Computed values

Q: What does r2SCAN give for ordered SrSe0.8Te0.2 [No. 71] (uniaxial [001] strain of +3.6%, laterally clamped)?
A: The static dielectric constant is 11.8.

Task: estimate the PBEsol result for Cu2AgPS4 [No. 31] (+1.6% isotropic strain within the (001) plane) (remark: doubtful).
Answer: static dielectric constant 11.1

Task: estimate the WC result for Zn2SnSe4 [I-4].
Answer: formation energy -0.51 eV atom⁻¹

Q: What does vdW-DF-C09 give for TlAuI2Br2 [No. 15]?
A: The formation energy is -0.77 eV atom⁻¹.

Q: What does LDA give for PdSe2 [No. 14] (+1% isotropic strain within the (001) plane)?
A: The E_strain is 4.836 meV per atom and the average in-plane stress (tensile positive) is 0.098 GPa.

Task: estimate the CAM-B3LYP result for anatase-type ZrO2.
Answer: calculated minimum vertical band gap 9.032 eV
Experiment gives ZrO2 (monoclinic, P21/c) a smallest direct gap of 5.3 eV (electron energy loss spectroscopy).

Task: estimate the PBEsol result for Ca4SSe2Te [No. 115].
Answer: minimum optical phonon frequency ω_min at the Γ point (imaginary modes negative) 39.45 cm⁻¹, mean high-frequency relative permittivity 4.816, long-wavelength index of refraction (isotropic average) 2.195 and Δn (ne − no) -0.035

Q: What does optB88-vdW+U give for Co4SbAs3S4 [P1] (remark: doubtful)?
A: The mh* (harmonic average over directions) is 0.368 mₑ.

Q: What does r2SCAN give for GaZn2AgSe4 [No. 121] (uniaxial strain ε = -2.4% along [110])?
A: The E_strain is 2.931 meV per atom and the σ (uniaxial, tension positive) is -1.654 GPa.

Task: estimate the PET-OMat-S (machine-learned potential) result for cuprite (Cu2O) (uniaxial [110] strain of +3%, laterally clamped).
Answer: E_strain 3.908 meV per atom and σ (uniaxial, tension positive) 3.364 GPa

Task: estimate the LDA result for PdPtSi4 [No. 123].
Answer: N(E) within ~0.2 eV of EF 0.334 states/eV per atom

Task: estimate the HISS result for perovskite ZnKF3 [No. 221] (external pressure of 5 GPa).
Answer: calculated minimum vertical band gap 9.693 eV

Task: estimate the HISS result for InAg2Cu [No. 139] (remark: without LO-TO splitting).
Answer: highest optical phonon frequency at Γ 162 cm⁻¹

Q: What does SevenNet-l3i5 (machine-learned potential) give for GeTe2 [P-3m1]?
A: The minimum optical phonon frequency ω_min at the Γ point (imaginary modes negative) is 37.31 cm⁻¹.

Q: What does r2SCAN give for B19 PtTi [No. 51] (uniaxial strain ε = +4.5% along [001])?
A: The minimum optical phonon frequency ω_min at the Γ point (imaginary modes negative) is 63.34 cm⁻¹.

Task: estimate the PBEsol result for Nb4B2SnAs [No. 187].
Answer: elastic tensor component C33 302.6 GPa, elastic tensor component C44 154.0 GPa, Poisson's ratio (Voigt–Reuss–Hill average) 0.252, isotropic aggregate VP 6.408 km s⁻¹, S-wave velocity of the polycrystalline material 3.692 km s⁻¹ and Debye characteristic temperature from elastic data 491.4 K

Q: What does HSE06 give for InZn2PN4 [No. 82]?
A: The average volume per atom is 11.6 Å³/atom.

Q: What does HSE06 give for NaC2S2 [No. 12]?
A: The calculated Eg is 1.94 eV.

Task: estimate the r2SCAN result for RbSnH [P21/m] (on the lattice of KSnH).
Answer: calculated Eg 0.78 eV

Task: estimate the PET-OMat-S (machine-learned potential) result for In2Ag4CaSr5 [No. 12].
Answer: compression modulus 29 GPa

Task: estimate the PET-OMAD-S (machine-learned potential) result for AgPdSc2 [No. 123].
Answer: minimum optical phonon frequency ω_min at the Γ point (imaginary modes negative) 93.69 cm⁻¹

Q: What does PET-OMat-S (machine-learned potential) give for AlZrSe [No. 129]?
A: The formation energy is -0.87 eV atom⁻¹.

Q: What does HSE06 give for ScCo2Al [Fm-3m] (remark: doubtful: the run may have ended in a false, metastable or unconverged electronic or spin state)?
A: The formation energy is -0.39 eV atom⁻¹.

Q: What does PET-OMAD-S (machine-learned potential) give for CdAl4As4Te [R3m] (remark: without LO-TO splitting)?
A: The highest optical phonon frequency at Γ is 359 cm⁻¹.